Simulation summary

Crystal; Symmetry; lab value; Method; Calculated bandgap [eV]
In (indium); Pm-3m, no. 221; In (I4/mmm): band gap 0 eV (a metal, no gap); rev-vdW-DF2; 0.00